DFT results

At the B1WC level, SO2 (sulfur dioxide) (Aea2) (-1% [010] uniaxial strain) shows a theoretical minimum direct band gap of 5.014 eV.
At the LDA level, HfZr2S3Se3 (R3) (-0.5% [11-20] uniaxial strain) shows a theoretical minimum direct band gap of 1.201 eV.
At the r²SCAN level, Cu4Zn2SiGeSe6Te2 (Pm) ([010], [100] shear strain component = +3.6%) (remark: doubtful: the gap is so narrow that the bands may be crossed or inverted) shows a theoretical minimum direct band gap of 0.141 eV.
According to WC, AgBiSe2 (silver bismuth selenide) (R3m) has a theoretical minimum direct band gap of 1.302 eV.
At the r²SCAN0 level, CSe2 (carbon diselenide) (P42/mnm) shows a theoretical minimum direct band gap of 4.162 eV.
According to HSE06, Sr2Ca2MgCdP4 (Cm) (+1% [100] uniaxial strain) has a theoretical minimum direct band gap of 2.051 eV.
According to HSEsol, HfWO5 (Cm) has a theoretical minimum direct band gap of 2.108 eV.
At the optB88-vdW level, GaVO4 (gallium vanadate) (C2/m) shows a theoretical minimum direct band gap of 2.403 eV.
At the HSE06 level, NaCl3 (sodium trichloride) (R-3m) shows a theoretical minimum direct band gap of 3.950 eV.
According to HSE06+D3, C2Cl4N3P (Cmcm) (-0.75% biaxial strain in the (010) plane) has a theoretical minimum direct band gap of 4.966 eV, an E_strain of 0.210 meV per atom and an average in-plane stress (σ_xx + σ_yy)/2 (tensile > 0) of -0.103 GPa.
According to HSE06, ZrTi3O8 (Pm) (+1.2% [010] uniaxial strain) has a theoretical minimum direct band gap of 4.188 eV.
At the HSE03 level, LiHg2InSe2S2 (P-4) (-1% biaxial strain in the (001) plane) shows a theoretical minimum direct band gap of 1.332 eV.
At the rVV10 level, C4H12P10S8 (P-1) shows a theoretical minimum direct band gap of 0.596 eV.
According to GW (G0W0 from r²SCAN), AgNaIn2Se4 (I-42m) has a theoretical minimum direct band gap of 1.506 eV.
According to GGA-PBEsol, Cd3Be2Se4Te (Imm2) has a theoretical minimum direct band gap of 0.684 eV.
According to GLLB-SC, B2PSb (I-42d) (constrained to the B2PAs lattice) has a theoretical minimum direct band gap of 1.325 eV.
At the rev-vdW-DF2 level, ZrTeSe4 (C2/m) (+1.5% (100) biaxial strain) shows a theoretical minimum direct band gap of 0.452 eV.
According to DSH, Sc2VAsO8 (I-4) (+1% [001] uniaxial strain) has a theoretical minimum direct band gap of 5.470 eV.
According to mBJ, Sn3P4 (P-43m) (+0.8% (111) biaxial strain) has a theoretical minimum direct band gap of 1.328 eV.
At the B3LYP level, CdTe (cadmium telluride) ([001], [110] shear strain component = +1.5%) shows a theoretical minimum direct band gap of 1.728 eV. Experimentally, unstrained CdTe (cubic, F-43m) has a band gap of 1.44 eV (direct).
According to GGA-PBEsol, Pb4CdS4Te (I4/m) has a theoretical minimum direct band gap of 0.775 eV.
According to HSE06, Bi2O2S (Pnnm) (+1% biaxial strain in the (100) plane) has a theoretical minimum direct band gap of 2.104 eV.
According to r²SCAN, half-Heusler ScAuSn (F-43m) has a theoretical minimum direct band gap of 1.489 eV.
According to DD-r²SCANH, MgZnS2 (P-4m2) has a theoretical minimum direct band gap of 4.560 eV.
According to HSE06, Sr10N4SeS3 (P1) (-3% biaxial (010) strain at constant perpendicular cell length) has a theoretical minimum direct band gap of 1.832 eV, a harmonic mean of the directional hole effective masses of 1.859 mₑ, an E_strain of 19.19 meV per atom and an average in-plane stress (σ_xx + σ_yy)/2 (tensile > 0) of -4.284 GPa.
According to HSE06, Na2LiMoO3F3 (R3) has a theoretical minimum direct band gap of 5.791 eV.
At the WC level, zircon-type scandium vanadate (-3.6% [001] uniaxial strain) shows a theoretical minimum direct band gap of 2.781 eV. Measurements on unstrained ScVO4 (I41/amd) find an optical gap of 3.49 eV (77 K, lowest band of the luminescence excitation spectrum).
According to HSE06@PBE, Sr2SiCN4 (C2/m) (-2.4% (001) biaxial strain) has a theoretical minimum direct band gap of 2.564 eV.
At the B3PW91 level, K4InBrCl4 (Cm) shows a theoretical minimum direct band gap of 4.540 eV.
According to HSE06, ZnSe (P63/mmc) (remark: doubtful) has a theoretical minimum direct band gap of 1.725 eV. When ZnSe (F-43m) is measured, the band gap is 2.7 eV (p-type).
At the HSE06 level, Y2ScAlN4 (C2/m) (+2% strain along [010], no Poisson relaxation) shows a theoretical minimum direct band gap of 2.383 eV.
At the HSE06+D3(BJ) level, C18H14O2S2 (P-1) (at 2 GPa) shows a theoretical minimum direct band gap of 1.673 eV and a harmonic mean of the directional hole effective masses of 1.460 mₑ.